{"formula": "face-centered cubic Ir", "xc": "vdW-DF-cx", "bulk modulus B0 [GPa]": 373, "expt.": "bulk modulus = 355 GPa (fcc)"}
{"formula": "Sn2GeTe3", "sg": "P-3m1, no. 164", "case": "+1% [0001] uniaxial strain", "xc": "PBEsol", "volume per atom [Å³/atom]": 29.3}
{"formula": "Ru", "sg": "Fm-3m", "xc": "LDA", "bulk modulus B0 [GPa]": 363, "expt.": "Ru (hcp, P63/mmc): bulk modulus = 320.8 GPa"}
{"formula": "Ga5In2As2Sb5", "sg": "Cm, no. 8", "xc": "PBE+D4", "computed VBM–CBM gap [eV]": 0.00}
{"formula": "InCo7O12", "sg": "Im-3", "xc": "r2SCAN", "max. atomic spin moment ms [Bohr magnetons]": 1.900}
{"formula": "Bi2GaTl", "sg": "P4/mmm, no. 123", "xc": "PET-OMAD-S (machine-learned potential)", "volume per atom [Å³/atom]": 27.6}
{"formula": "PbTiO3", "sg": "Pm-3m", "case": "at 20 GPa", "xc": "optB88-vdW", "computed VBM–CBM gap [eV]": 1.58}
{"formula": "Mo2S3Se", "sg": "P3m1", "case": "-3% uniaxial strain along [1-100]", "xc": "GFN1-xTB (tight binding)", "remark": "doubtful: it relaxed to a cell whose proportions differ from the given one's by over 8%; without LO-TO splitting", "top zone-centre optical mode [cm-1]": 405}
{"formula": "SnSi4C5", "sg": "R3m, no. 160", "xc": "PET-OMAD-S+D3(BJ) (machine-learned potential)", "E_form [eV/atom]": 0.00}
{"formula": "FeNi2B3", "sg": "C2/m", "xc": "PBE", "cell length a [angstrom]": 7.355, "b-axis length [angstrom]": 2.891, "lattice parameter c [angstrom]": 9.043, "theoretical density [g/cc]": 7.105, "nearest-neighbor distance averaged over all atoms [angstrom]": 1.957, "cell angle beta (conventional cell) [°]": 90.01}
{"formula": "HfTi2BaO6", "sg": "R32, no. 155", "xc": "MACE-MPA-0 (machine-learned potential)", "volume per atom [Å³/atom]": 12.4}
{"formula": "TiMgO3", "sg": "P4mm, no. 99", "case": "at the lattice parameters of MgHfO3", "xc": "r²SCANh", "computed VBM–CBM gap [eV]": 3.67, "expt.": "unstrained TiMgO3 (R-3): band gap = 3.7 eV (298 K)"}
{"formula": "In4FeMnO8", "sg": "F-43m, no. 216", "case": "(001)-plane biaxial strain: +2%, cell clamped out of plane", "xc": "PBEsol", "remark": "not the ground state", "max. atomic spin moment ms [Bohr magnetons]": 4.413, "total energy per atom referenced to zero strain [meV/atom]": 9.536, "average in-plane normal stress (+ tensile, − compressive) [GPa]": 5.975}
{"formula": "ZrPbS", "sg": "P4/nmm", "case": "-4.5% biaxial strain in the (001) plane", "xc": "PBEsol", "cell length a [angstrom]": 3.796, "lattice parameter c [angstrom]": 8.311, "theoretical density [g/cc]": 9.164, "nearest-neighbor distance averaged over all atoms [angstrom]": 2.654, "min. S–1NN distance [angstrom]": 2.638, "longest S–X distance (X = first-shell neighbor) [angstrom]": 2.765}
{"formula": "Mg2CaSb2", "sg": "P-3m1, no. 164", "xc": "PBE+D3(BJ)", "C33 [GPa]": 73.50, "C44 [GPa]": 31.91, "Hill-averaged Poisson ratio": 0.235, "polycrystalline longitudinal elastic wave velocity vl [km/s]": 4.543, "polycrystalline shear wave velocity [km/s]": 2.675, "Debye temperature (elastic) [K]": 293.0, "expt.": "longitudinal speed of sound = 4.33 km/s (polycrystal), transverse speed of sound = 2.716 km/s (polycrystal)"}
{"formula": "PtSnS3Se", "sg": "P3m1, no. 156", "case": "(0001) biaxial strain, ε = -2.4%", "xc": "HSE06", "computed direct gap Eg,dir [eV]": 2.096}
{"formula": "VTiO4", "sg": "Cm, no. 8", "xc": "PBE", "magnetization M [μB/atom]": 0.17}
{"formula": "MnFePtNi5", "sg": "Immm", "xc": "LDA", "magnetization M [μB/atom]": 1.18}
{"formula": "In2SeS", "case": "2D sheet, -1.2% equibiaxial in-plane strain", "xc": "BLYP", "total energy per atom referenced to zero strain [meV/atom]": 2.246, "mean in-plane stress (σxx + σyy)/2 (negative in compression) [N/m]": -0.759}
{"formula": "ZrSn2PtSe8", "case": "sheet", "xc": "PBE0@PBE", "E_vac − E_CBM [eV]": 4.97}
{"formula": "Cu3K3As2", "sg": "R-3m, no. 166", "xc": "r2SCAN", "volume per atom [Å³/atom]": 24.4}
{"formula": "Li2SbNbO6", "sg": "R-3, no. 148", "case": "under uniaxial strain of +1.5% in the [0001] direction, other dimensions fixed", "xc": "PBE", "remark": "without LO-TO splitting", "top zone-centre optical mode [cm-1]": 764}
{"formula": "AlGa5N6", "sg": "Cm, no. 8", "case": "(001)-plane biaxial strain: +3%, cell clamped out of plane", "xc": "PBE", "nearest-neighbor distance averaged over all atoms [angstrom]": 1.979, "min. Al–1NN distance [angstrom]": 1.925, "longest Al–X distance (X = first-shell neighbor) [angstrom]": 1.968}
{"formula": "B3NP2", "sg": "Imm2, no. 44", "case": "(100) biaxial strain, ε = +2%", "xc": "PBEsol", "remark": "doubtful", "static dielectric constant": 9.8}